DFT results

| Formula | Symmetry | System | Functional | Remark | E_f [eV atom⁻¹] | expt. |
|---|---|---|---|---|---|---|
| PtCu₃ | P6̄m2 | - | optB88-vdW | doubtful: it includes the strain energy of another functional's geometry | -0.03 | PtCu3 (Pm-3m): formation enthalpy -43.19 kJ/mol (powder, direct synthesis calorimetry) |
| In₂GaSbAs₂ | Imm2 | - | SevenNet-0 (machine-learned potential) | - | -0.21 | - |
| ordered GeS₀.₅Se₀.₅ | Cc | - | rev-vdW-DF2 | - | -0.31 | - |
| Bi₂O₂S | R3̄m | - | PBE+D3(BJ) | - | -0.88 | - |
| PbFe2OS2 | Pmmn | - | SCAN | doubtful: it includes the strain energy of another functional's geometry | -0.75 | - |
| PbZnTe2 | R-3m | - | PBE | - | -0.35 | - |
| NbMo₃O₈ | C2/m | - | SCAN | doubtful: it includes the strain energy of another functional's geometry | -2.20 | - |
| cubic perovskite PbTiO₃ | - | relaxed from Pmmm | PBE | - | -2.27 | PbTiO3 (distorted CaTiO3 type, P4mm): formation enthalpy -286.5 kcal/mol (298 K) |
| ordered CuS₀.₅Se₀.₂₅Te₀.₂₅ | R3m | - | PET-OMAD-S (machine-learned potential) | - | -0.13 | - |
| PrFeS₃ | Pm3̄m | - | PBEsol | - | -1.01 | - |
| ordered ZnS₀.₅Se₀.₅ | P4/nmm | - | optB86b-vdW | doubtful: it includes the strain energy of another functional's geometry | -0.53 | - |
| Cs2LiAlI6 | P4/mmm | - | PBE+D3(BJ) | doubtful: it includes the strain energy of another functional's geometry | -1.38 | - |
| rhombohedral perovskite BiAlO₃ | - | - | r2SCAN | doubtful: it includes the strain energy of another functional's geometry | -2.26 | - |
| Cu₃Co | Fm3̄m | - | SevenNet-l3i5 (machine-learned potential) | not the ground state | 0.15 | - |
| HfZrO4 | R-3m | - | PBE | doubtful: it includes the strain energy of another functional's geometry | -3.38 | - |
| ThCoGa₄ | Cmcm | - | AM05 | doubtful: it includes the strain energy of another functional's geometry | -0.54 | - |
| Ca₂OCl₂ | Cmmm | - | r2SCAN | - | -2.71 | - |
| InSc₅N₆ | P3̄m1 | - | LDA | - | -1.95 | - |
| Nb₆AlAs | Pm3̄ | - | PBE+D2 | doubtful: it includes the strain energy of another functional's geometry | -0.25 | - |
| RbInSiO₄ | P6₃ | - | LDA | doubtful: it includes the strain energy of another functional's geometry | -2.41 | - |
| TaWS₂Se₂ | P6̄m2 | - | r2SCAN | doubtful: it includes the strain energy of another functional's geometry | -0.88 | - |
| La₄FeRu₃Si₄ | I4̄2m | - | PBEsol | - | -0.74 | - |
| ordered Sn₁.₅Si₀.₅Pb | P3m1 | - | LDA | - | 0.18 | - |
| Hf2ZrCN2 | Imm2 | - | PBE | - | -1.55 | - |
| CuAsO₂ | P4mm | - | PBEsol | doubtful | -0.56 | - |
| GaB3N2Sb2 | R3m | - | rev-vdW-DF2 | - | 0.29 | - |
| SrZn₂Si₂ | P3̄m1 | - | PBE | - | -0.07 | - |
| KLiMoO₄ | Cm | - | PBEsol | - | -2.10 | - |
| Rh₃Al₄ | Cm | - | PBE | doubtful: it includes the strain energy of another functional's geometry | -0.75 | - |
| Pb₂NbSnSe₆ | P4/mmm | - | MS2 | doubtful: it includes the strain energy of another functional's geometry | -0.18 | - |
| 27R-SiC | - | - | PW91 | doubtful: it includes the strain energy of another functional's geometry | -0.25 | SiC (β, cubic, F-43m): formation enthalpy -65.3 kJ/mol (298 K) |
| ordered Hf₀.₇₅Zr₀.₂₅O₂ | P1 | - | SCAN | doubtful: it includes the strain energy of another functional's geometry | -3.89 | - |